Ti5Cr in Cmmm by PET-OMat-S (machine-learned potential) -> average volume per atom 16.2 Å3/atom
ordered Mg0.5Zn0.5Te in P-4m2, +1.2% uniaxial strain along [001] by PBEsol+D3(BJ) -> average volume per atom 29.5 Å3/atom
BaPt2Zn4 in I4/mmm by vdW-DF-cx -> enthalpy of formation -0.39 eV atom⁻¹
TaW2Nb2 in I4/mmm by DFT (PBEsol) (remark: without LO-TO splitting) -> highest Γ-point phonon frequency 235 cm^-1
SrSnSSe in P4/mmm, on the lattice of SrPbSSe by DFT (PBEsol) (remark: doubtful: the gap is so narrow that the bands may be crossed or inverted) -> computed band gap 0.04 eV
platinum, +1.5% biaxial strain in the (111) plane by r2SCAN meta-GGA -> length of lattice vector a 3.955 angstrom, theoretical density 20.95 g/cm^3, mean nearest-neighbor separation 2.766 angstrom, distance from platinum to the closest atom in its first coordination shell 2.766 angstrom, maximum first-shell Pt–neighbour separation r_max 2.828 angstrom, relative change in the (111) interplanar spacing -1.859 % [expt.: unstrained Pt (cubic, Fm-3m): a = 3.923 Å (300 K); unstrained Pt (native platinum, Fm-3m): density = 21.45 g/cm³]
ZrAgSn in I4mm by MACE-MPA-0 (machine-learned potential) -> lowest optical phonon frequency at Γ (imaginary shown as negative) 78.11 cm^-1
PdAu4Sn in C2/m by SevenNet-l3i5 (machine-learned potential) -> bulk modulus B0 113 GPa
SnTe2 in R-3m by r2SCAN+D3(BJ) (remark: without LO-TO splitting) -> highest Γ-point phonon frequency 184 cm^-1
ZrGeO4 in I41/a by HSE06 hybrid DFT -> computed band gap 5.83 eV
RaCd2As2 in P-3m1 by r2SCAN meta-GGA -> length of lattice vector a 4.580 angstrom, unit-cell parameter c 7.943 angstrom, theoretical density 6.912 g/cm^3, mean nearest-neighbor separation 2.895 angstrom
Sc5InAlN7 in R3m by PET-OMat-S+D3(BJ) (machine-learned potential) -> enthalpy of formation -1.66 eV atom⁻¹
MgZnGa in P6_3/mmc by r2SCAN meta-GGA -> ρ × λ parallel to the c axis 6.609 10⁻¹⁶ Ω m²
ordered Sn0.25Ge0.75S2 in C2 by DFT (PBEsol) -> hole conductivity effective mass (directional harmonic mean) 0.616 m₀, Voigt–Reuss–Hill shear modulus 11.72 GPa, Hill-averaged Young's modulus 29.13 GPa, maximum zone-centre vibrational frequency of the computational cell 402.5 cm^-1, mixing enthalpy with respect to I-42d GeS2 and I-42d SnS2 -0.729 meV atom⁻¹, νH 0.243
3R-MoS2 in R3m, +3% uniaxial strain along [11-20] by rev-vdW-DF2 -> computed smallest direct gap 1.584 eV
Pb3CdSe3Te in R3m by DFT (PBEsol) -> electron effective mass m* 0.18 m₀
Sr2MnO2Cl2 in I4/mmm by rVV10 (remark: without LO-TO splitting) -> highest Γ-point phonon frequency 493 cm^-1
CoAlSi in P2_1/m by MACE-MPA-0 (machine-learned potential) (remark: without LO-TO splitting) -> highest Γ-point phonon frequency 408 cm^-1
NaSr2O6I in R-3 by DFT-LDA -> average volume per atom 13.2 Å3/atom
Ag2MgI4 in P-42m by DD-PBE0 -> computed band gap 4.07 eV
Cs4TlI4Cl in I4, +1.6% uniaxial strain along [100] by DD-RSH-CAM -> computed smallest direct gap 6.194 eV
In4GaP4As in I-4m2, at 0.5 GPa by PET-OMat-S (machine-learned potential) (remark: without LO-TO splitting) -> highest Γ-point phonon frequency 328 cm^-1
chalcopyrite magnesium silicon arsenide, -0.8% biaxial strain in the (100) plane by r2SCAN meta-GGA -> computed smallest direct gap 1.473 eV [expt.: unstrained MgSiAs2 (I-42d): band gap = 1.83 eV]
zinc oxide, -2.25% biaxial strain in the (10-10) plane by r2SCAN meta-GGA -> lowest optical phonon frequency at Γ (imaginary shown as negative) 88.16 cm^-1, average lattice thermal conductivity at 300 K 47.02 W/(m·K), phonon thermal conductivity κph in the plane normal to c at 300 K 44.88 W/(m·K), c-axis lattice thermal conductivity at 300 K 51.30 W/(m·K), lattice thermal conductivity (κxx + κyy + κzz)/3 at 300 K with one isotope per element 52.27 W/(m·K) [expt.: unstrained ZnO (P63mc): thermal conductivity = 42 W/(m K) (in the basal plane, 295 K, time-domain thermoreflectance), thermal conductivity = 54 W/(m K) (single crystal, along c, 300 K); unstrained ZnO (wurtzite, P63mc): thermal conductivity = 0.54 W/(cm K) (300 K)]
MgSr2Al7 in P-4m2 by DFT (PBEsol) -> bulk modulus B0 54 GPa
hexagonal GeSb4Te7 in P-3m1, -0.75% uniaxial strain along [11-20] by r2SCAN+rVV10 -> avg. transverse strain εT 0.246 %
ZrNiSi in P-62m by optB86b-vdW -> computed band gap 0.00 eV
Sn3S2Se4 in P-3m1, +4.5% biaxial strain in the (0001) plane, other dimensions held by r2SCAN+rVV10 -> computed band gap 0.84 eV
LaScIn2O6 in R-3, +1.6% uniaxial strain along [11-20], other dimensions held by HSE06 hybrid DFT -> computed smallest direct gap 4.438 eV
Ca2AuO2I in R-3m by PET-MAD-S 1.6 (machine-learned potential) -> lowest optical phonon frequency at Γ (imaginary shown as negative) 56.56 cm^-1, average lattice thermal conductivity at 300 K 5.148 W/(m·K), phonon thermal conductivity κph in the plane normal to c at 300 K 6.027 W/(m·K), c-axis lattice thermal conductivity at 300 K 3.388 W/(m·K), lattice thermal conductivity (κxx + κyy + κzz)/3 at 300 K with one isotope per element 5.188 W/(m·K)
ordered BeSe0.5Te0.5 in I-42d, +0.75% biaxial strain in the (100) plane by DFT (PBEsol) (remark: without LO-TO splitting) -> highest Γ-point phonon frequency 567 cm^-1
PbHgS2 in Pmc2_1 by DFT-LDA (remark: doubtful: it includes the strain energy of another functional's geometry) -> enthalpy of formation -0.29 eV atom⁻¹